Computed values

When SrPtCuAl5 in Imm2 is calculated with PBEsol, the lowest optical phonon at the zone centre (negative if imaginary) is 87.61 cm⁻¹.
We ran sX-LDA on a freestanding sheet of WSSe in Pnnm (2 layers thick) and found that its calculated smallest direct gap is 1.841 eV. As measured, WSSe (alloy, P63/mmc) has an optical gap of 1.77 eV (1 layer, micro-photoluminescence peak).
When Al(Ir)[0] in Ti2IrNiCu2Al2 in P-4m2 (32 atoms per supercell, pure elements as reference) is calculated with r2SCAN+rVV10, the formation energy is 1.86 eV.
When the (110) facet of MnP-type tungsten phosphide in Pnma (thickness t = 4.2 Å) is calculated with HSE06, the work function is 4.72 eV.
When Va(Pd)[0] (next to 8 Pd and 4 Sb) in VPd6Sb in P4/mmm (32 atoms/cell) is calculated with HSEsol, the density of states within about 0.4 eV of the Fermi level is 0.364 states/eV per atom, the spin polarisation near the Fermi level is 28.60 %, the net spin moment of the cell is 8.085 μB and the largest spin moment on one atom is 2.014 μB.
When FePdNi2B2 in Fmm2 is calculated with PBEsol, the net magnetic moment is 0.31 μB/atom.
When LuAg4 in I4/m is calculated with r2SCAN, the volume is 18.6 Å³/atom. Experiment gives it a volume of 18.50 Å³/atom (diffraction).
When Y3Se2 in R-3m is calculated with LDA, the density of states within about 0.4 eV of the Fermi level is 0.803 states/eV per atom.
We ran r2SCAN on the (11-20) surface of Ga4BAs3Sb2 in R3m (8.0 Å film) and found that its electron affinity is 4.18 eV.
When the (110) facet of NaCuC2 in P4/mmm (thickness t = 13.1 Å) is calculated with PBEsol, the electron affinity is 4.12 eV.
We ran HSE06 on a neutral Zn vacancy (site 1 of 5) in RhZn15 in P312 (48-atom cell, Rh-rich) (remark: doubtful: it includes the strain energy of another functional's geometry) and found that its formation energy is 0.12 eV.
When the (010) facet of Zn3Se2Te in Cc (thickness t = 12.3 Å) is calculated with r2SCAN, the surface energy is 0.35 J/m2.
We ran mBEEF on V2Ru3Ir3 in P-6m2 and found that its density of states within about 0.4 eV of the Fermi level is 1.015 states/eV per atom.
When Cs3RbAu2P2 in Pm is calculated with HSE06, the calculated widest gap near the Fermi level is 1.238 eV and the calculated gap between filled and empty levels is 1.238 eV.
We ran r2SCAN on the (010) surface of Sn2STe in Pmc21 (9.2 Å film) (remark: doubtful: the cells may differ in a second way, such as a distortion that only some of them made, so their differences needn't come from the stated change) and found that its surface energy is 0.21 J/m2.
When Bi substituting for Se (next to 1 Cd, 2 Hg and 1 Zn) in Cd2HgZn3Se6 in Cm (1 in 18) is calculated with PET-OMat-S (machine-learned potential), the substitution energy is 1.90 eV.
We ran PBEsol on S(P) in In4PAs3 in Pm (site fraction 1/4) (remark: doubtful) and found that its substitution energy is -0.28 eV.
We ran r2SCAN on Cs2Mg2Zn6As5P in Fmm2 and found that its mean electron effective mass is 0.23 m_e.
When LaRhNiSnSb in P4/nmm is calculated with SG4, the calculated band gap is 0.00 eV.
We ran HSE06 on Ge substituting for Ga in Ca3GaO in Pm-3m (1 in 8) (remark: doubtful) and found that its density of states within about 0.4 eV of the Fermi level is 0.380 states/eV per atom.
When thallium astatide in Fm-3m is calculated with HSE06, the formation energy is -0.90 eV/atom.
When the (11-20) facet of magnesium nitride in R-3c (thickness t = 8.1 Å) is calculated with LDA (remark: doubtful: it includes the strain energy of another functional's geometry), the surface energy is 1.91 J/m2.
We ran r2SCAN on the (001) facet of lead dioxide in Pnma (thickness t = 5.6 Å) and found that its mean distance to the nearest neighbour is 2.065 Å, its distance between the film's outermost nuclei is 5.167 Å and its shortest distance between two atoms is 1.967 Å.
We ran HSE06 on a neutral Pt interstitial in Sr2RhPt3Si4 in P-4m2 (30-atom cell, from the pure elements) (remark: doubtful: it includes the strain energy of another functional's geometry) and found that its formation energy is 1.29 eV.
When rock-salt TmAs in Fm-3m is calculated with HSE06, the density of states within about 0.2 eV of the Fermi level is 1.387 states/eV per atom, the spin polarisation near the Fermi level is -73.69 % and the largest spin moment on one atom is 1.484 μB.
When the (001) facet of indium tantalate in C2/m (thickness t = 19.9 Å) is calculated with HSE06, the calculated band gap is 4.01 eV.
When Zr(W) (next to 9 Al and 3 Cu) in W2AgCuAl8 in P312 (site fraction 1/6) is calculated with PBEsol, the density of states within about 0.4 eV of the Fermi level is 0.520 states/eV per atom.
We ran PBEsol on Ru substituting for Nb in KNaEuNbO5 in P4/nmm (1 in 4) and found that its net spin moment of the cell is 25 μB and its largest spin moment on one atom is 6.207 μB.
We ran r2SCAN on N(O) (next to 1 P) in Y2VPO8 in I-4m2 (site fraction 1/24) and found that its substitution energy is 5.17 eV.
We ran PET-OMAD-S (machine-learned potential) on Sn(Zr)[0] (next to 3 C) in Zr4Sn2CN in P-3m1 (32 atoms per supercell, pure elements as reference) and found that its formation energy is 3.97 eV.
We ran r2SCAN on the (110) facet of MgRhCuSn in F-43m (thickness t = 8.9 Å) and found that its mean distance to the nearest neighbour is 2.654 Å, its distance between the film's outermost nuclei is 7.255 Å and its shortest distance between two atoms is 2.600 Å.
When the (10-10) surface of Mg3PtAl3Ge2 in P-62m (17.5 Å film) is calculated with LDA, the work function is 4.08 eV.